Computed values

1. spinel In2CdO4 (Fd-3m, no. 227), biaxial ε∥ = +2.25%, (110) plane: PBE0 computed smallest direct gap 2.924 eV
2. hexagonal CdLa4OS6 (P63mc, no. 186): DFT-LDA computed smallest direct gap 2.301 eV
3. cubic PbCsBr3 (Pm-3m, no. 221), [110] axis strained by +3%, remaining dimensions unchanged: DFT (PBEsol) computed smallest direct gap 1.401 eV
4. hexagonal ScN (P63/mmc, no. 194): HSE06 hybrid DFT computed smallest direct gap 2.249 eV; vs experiment: ScN (rock-salt, Fm-3m): smallest direct gap 2.1 eV
5. orthorhombic HfSiO4 (Cmmm, no. 65): PBE0@PBE computed smallest direct gap 4.436 eV
6. orthorhombic NbPb2LaO6 (Amm2, no. 38), biaxial ε∥ = +0.75%, (001) plane: HSE06@PBE computed smallest direct gap 4.337 eV
7. orthorhombic ordered In0.75Ga0.25Te0.875S0.125 (Amm2, no. 38), +2% uniaxial strain parallel to [100]: HSE06 hybrid DFT computed smallest direct gap 0.420 eV
8. K2MgHfO4 (C2/m), -1% uniaxial strain along [001]: PBE0@PBE computed smallest direct gap 6.368 eV
9. monoclinic Cd3Se3O10 (P21, no. 4), biaxial ε∥ = -3%, (010) plane: PBE0@PBE computed smallest direct gap 5.752 eV; vs experiment: unstrained Cd3Se3O10 (P21): band gap 4.39 eV (298 K, UV-vis diffuse reflectance)
10. orthorhombic ZnGeN2 (Pna21), +2% biaxial strain in the (001) plane, other dimensions held: r2SCAN meta-GGA computed smallest direct gap 1.898 eV; vs experiment: unstrained ZnGeN2 (orthorhombic, Pna21): band gap 3.3 eV (direct)
11. orthorhombic ordered Sn0.75Si0.25O2 (Cmmm, no. 65): PW91 computed smallest direct gap 0.420 eV
12. trigonal ordered ZnS0.5Te0.5 (P3m1, no. 156): PBEsol+D3 computed smallest direct gap 0.288 eV
13. SiCO4 (C2), at 2.5 GPa: PBE0@PBE computed smallest direct gap 7.815 eV
14. tetragonal Zn3SSe2 (I-4m2, no. 119), -2% uniaxial strain parallel to [001]: PBE0@PBE computed smallest direct gap 3.326 eV
15. YTaO4 (P21), -1% biaxial strain in the (010) plane: HSE06@PBE computed smallest direct gap 5.179 eV; vs experiment: unstrained YTaO4 (C2/c): band gap 5.0 eV (transmittance)
16. InAgRb2Cl6 double perovskite: HSE06@PBE computed smallest direct gap 2.233 eV
17. monoclinic ordered Zr0.5Ti0.5SnS4 (C2/m, no. 12), biaxial ε∥ = -3.6%, (001) plane: HSE03 computed smallest direct gap 0.699 eV
18. PbMgO2, sheet, biaxial strain ε∥ = -3%: DFT (PBEsol) computed smallest direct gap 3.310 eV
19. V2O5, sheet, biaxial strain ε∥ = +1.5%: HSEsol computed smallest direct gap 3.186 eV
20. BaBrI (F-43m), at 4 GPa: HSE06 hybrid DFT computed smallest direct gap 5.012 eV; vs experiment: BaBrI (Pnma) at ambient pressure: band gap 5.58 eV (measured exciton peak)
21. PbSi5N8 (R-3m): HSE06@PBE computed smallest direct gap 2.229 eV
22. ordered BiAsSe0.5S1.5Te, sheet: TPSS computed smallest direct gap 0.854 eV
23. MgZn5O6 (Cm): BLYP computed smallest direct gap 1.292 eV
24. cubic Cd3K2Te4 (P-43m, no. 215), under an applied pressure of 1 GPa: DFT (PBEsol) computed smallest direct gap 0.855 eV
25. SnOS (P213): PBE0@PBE computed smallest direct gap 1.845 eV
26. trigonal AlGa2As3 (P3m1, no. 156): GW (G₀W₀@PBE) computed smallest direct gap 1.442 eV
27. hexagonal InS (P63/mmc, no. 194), initial space group P63/mmc: DFT-LDA computed smallest direct gap 0.572 eV; vs experiment: InS (Pnnm): smallest direct gap 2.45 eV (single crystal, 290 K, electroreflectance)
28. HfSSe (P3m1), +1% uniaxial strain along [11-20]: GW (G₀W₀@PBE) computed smallest direct gap 2.450 eV
29. hexagonal WO3 (P6/mmm, no. 191), [11-20]–[1-100] shear strain: +4.5%: HSE06@PBE computed smallest direct gap 2.796 eV; vs experiment: unstrained WO3 (P21/c): smallest direct gap 3.5 eV (direct optical gap, photoelectrochemical)
30. monoclinic GeCSe4 (C2/m, no. 12): HSEsol computed smallest direct gap 1.037 eV
31. rhombohedral Sr2NCl (R-3m, no. 166), (0001)-plane biaxial strain: +2%, cell clamped out of plane: r2SCAN meta-GGA computed smallest direct gap 2.211 eV
32. orthorhombic NbPb2ScO6 (Amm2, no. 38), biaxial ε∥ = -1.5%, (001) plane: HSEsol computed smallest direct gap 3.799 eV; vs experiment: unstrained NbPb2ScO6 (alloy, Pm-3m): band gap 3.2 eV (optical absorption edge)